Measurements on Zn3Sb2 (orthorhombic) find a density of 6.33 g/cm³.
Task: estimate the r²SCAN result for Zn₃Sb₂ (Pn3̄m, #224).
Answer: mass density 5.899 g/cm³, mean nearest-neighbour (NN) spacing 2.719 Å, a-axis lattice constant 6.279 Å and mean distance between the antimony site and the 6 closest atoms 2.719 Å

Q: What does MACE-MPA-0+D3(BJ) (machine-learned potential) give for MgSn₃Zn₂O₆ (Pm, #6) (-1.5% biaxial strain parallel to (001), zero out-of-plane strain)?
A: The strain energy per atom is 3.326 meV per atom and the avg. in-plane stress (+ = tension) is -2.434 GPa.

Task: estimate the PBE result for a sheet of As3In2GaSe6Te3 (remark: doubtful).
Answer: ionization potential 4.64 eV

Q: What does MACE-MPA-0+D3(BJ) (machine-learned potential) give for W₂SSe₂Te (Cm, #8)?
A: The bulk elastic modulus is 74 GPa.

Task: estimate the PBEsol result for CdGeN₂ (P3m1, #156) (biaxially strained by +1% in the (101̄0) plane).
Answer: Fermi-level density of states 0.120 states/eV per atom, strain energy per atom 1.948 meV per atom and avg. in-plane stress (+ = tension) 2.359 GPa

Task: estimate the PBE+D3(BJ) result for cubic CsSnBr3 (Pm-3m) (-2% uniaxial strain along [110]).
Answer: me* 0.10 m₀

Task: estimate the SevenNet-l3i5 (machine-learned potential) result for Sn2CGe (P-4m2).
Answer: mean atomic volume 22.3 Å³ per atom

Q: What does PBE+D3 give for Zn₂STe (R3m, #160) (biaxially strained by -1.6% in the (0001) plane) (remark: doubtful: the gap is so narrow that the bands may be inverted)?
A: The orientationally averaged effective hole mass (harmonic average) is 0.170 m₀.

Q: What does PBEsol give for MnFeB₂ (P2₁/m, #11) (biaxially strained by -0.5% in the (001) plane)?
A: The maximum distance from B to its first-shell neighbors is 1.790 Å and the ε⊥ (normal to the (001) plane) is 0.536 %.

Task: estimate the PBE result for an ultrathin sheet of Cr₃CoS₄Br₄ (uniaxial strain of +1.2% parallel to the shortest primitive vector).
Answer: maximum spin magnetic moment on a single atom 2.859 μ_B, strain energy per atom 1.228 meV per atom and uniaxial stress as force per unit width (positive for tension) 1.179 N/m

Q: What does LDA give for δ-MoN (P63mc) (-3% biaxial strain in the (0001) plane)?
A: The density of states N(E) averaged over approximately EF ± 0.4 eV is 0.433 states/eV per atom, the strain energy per atom is 39.10 meV per atom and the avg. in-plane stress (+ = tension) is -22.82 GPa.

Q: What does PBEsol give for BaPb (Cmcm) (+1.6% biaxial strain in the (001) plane, other dimensions held)?
A: The density of states N(E) averaged over approximately EF ± 0.2 eV is 0.450 states/eV per atom, the strain energy per atom is 4.137 meV per atom and the avg. in-plane stress (+ = tension) is 0.990 GPa.

Q: What does MACE-MPA-0 (machine-learned potential) give for LaFeSi (P4/nmm, #129) (ε_[110] = -1%, uniaxial)?
A: The mean atomic volume is 19.5 Å³ per atom.

Experimentally, Fe (Im-3m) has a longitudinal speed of sound of 5960 m/s and a transverse speed of sound of 3.26 km/s (polycrystal). Experimentally, Fe (phase not stated) has a Debye temperature of 453 K (calorimetric, average over temperature range). Experimentally, Fe (α, bcc, Im-3m) has a Poisson's ratio of 0.28.
Q: What does PBEsol give for Fe (Fm3̄m, #225) (remark: doubtful)?
A: The c44 is 274.4 GPa, the Poisson's ratio (Voigt–Reuss–Hill average) is 0.245, the longitudinal acoustic velocity (polycrystalline average) is 7.820 km/s, the polycrystalline transverse sound velocity is 4.544 km/s and the Debye temperature (elastic) is 699.9 K.

Measurements on ZnO (wurtzite (B4), P63mc) find a bulk modulus of 136 GPa (powder, 300 K, high-pressure XRD).
Q: What does PBEsol give for ZnO (F-43m)?
A: The bulk elastic modulus is 145 GPa.

Q: What does PBE give for ScGaO₃ (C2/m, #12) (ε_[100] = -3%, uniaxial)?
A: The me* is 0.45 m₀.

As measured, NbMn2 (MgZn2 type (C14), P63/mmc) has a = 4.891, c = 7.969 Å.
Task: estimate the PBE result for NbMn₂ (P6₃/mmc, #194) (spin-paired calculation).
Answer: a-axis lattice constant 4.810 Å, c-axis lattice parameter 7.874 Å, mass density 8.539 g/cm³ and mean nearest-neighbour (NN) spacing 2.508 Å

Task: estimate the vdW-DF result for ZrNbC₂ (P4/mmm, #123).
Answer: c13 102.7 GPa, c33 545.0 GPa, c44 164.4 GPa, Poisson's ratio (Voigt–Reuss–Hill average) 0.203, longitudinal acoustic velocity (polycrystalline average) 8.363 km/s and polycrystalline transverse sound velocity 5.106 km/s

Task: estimate the PBE result for ScTaO₄ (P2₁, #4) (uniaxially strained by +1% along [100], zero transverse strain) (remark: doubtful).
Answer: orientationally averaged effective hole mass (harmonic average) 3.106 m₀

In the lab, ZrN (Fm-3m) shows a volume of 11.99 Å³/atom (diffraction).
Task: estimate the PBE result for cubic ZrN.
Answer: mean atomic volume 12.1 Å³ per atom

Q: What does PET-OMat-S (machine-learned potential) give for SrAg4PSb (R3m)?
A: The mean atomic volume is 22.1 Å³ per atom.

Q: What does MACE-MPA-0 (machine-learned potential) give for In3PSb2 (Cmcm)?
A: The VRH shear modulus G is 16.63 GPa, the Hill-averaged Young's modulus is 43.93 GPa, the Poisson's ratio (Voigt–Reuss–Hill average) is 0.321, the longitudinal acoustic velocity (polycrystalline average) is 3.117 km/s, the polycrystalline transverse sound velocity is 1.601 km/s and the Debye temperature (elastic) is 179.3 K.

Task: estimate the PBEsol result for MgZr2As3Cl (P4/mmm).
Answer: ΔHf -0.96 eV atom⁻¹

Q: What does GFN1-xTB (tight binding) give for InAlPAs (P3m1, #156) (ε_[112̄0] = +1.5%, uniaxial)?
A: The mean atomic volume is 23.4 Å³ per atom.

Task: estimate the PBE result for TiSiO4 (F-43m).
Answer: mean atomic volume 20.9 Å³ per atom

Task: estimate the PBEsol result for Sc₂InGaO₆ (Cm, #8) (biaxially strained by +2.4% in the (001) plane).
Answer: a-axis lattice constant 11.66 Å, b-axis length 3.227 Å, c-axis lattice parameter 6.743 Å, mass density 5.084 g/cm³, mean nearest-neighbour (NN) spacing 2.006 Å and min. Ga–1NN distance 1.904 Å

Experiment gives unstrained CsI (CsCl type, Pm-3m) a band gap of 6.1 eV (mostly low-temperature values).
Task: estimate the GW (G0W0 from LDA) result for cubic CsI (-3.6% biaxial strain parallel to (110), zero out-of-plane strain).
Answer: calculated bandgap energy 5.61 eV

Task: estimate the rev-vdW-DF2 result for Sr2TiRuO6 (I4/m).
Answer: net spin moment 0.20 μB per atom

Task: estimate the r²SCAN result for Mg₃ZnO₄ (R3̄m, #166) (ε_[112̄0] = -0.5%, uniaxial).
Answer: mean atomic volume 9.4 Å³ per atom

Q: What does PBEsol0 give for Ba₂SnTiO₆ (P4mm, #99)?
A: The calculated smallest valence-to-conduction band gap at the same k-point is 4.938 eV.

Q: What does PBE give for W₂MoO₉ (Cmmm, #65) (biaxially strained by -1% in the (010) plane)?
A: The mean atomic volume is 15.0 Å³ per atom.

In experiments on SiH (P-3m1), the volume is 17.15 Å³/atom (diffraction).
Q: What does r2SCAN+D3(BJ) give for SiH (P3̄m1, #164)?
A: The mean atomic volume is 15.9 Å³ per atom.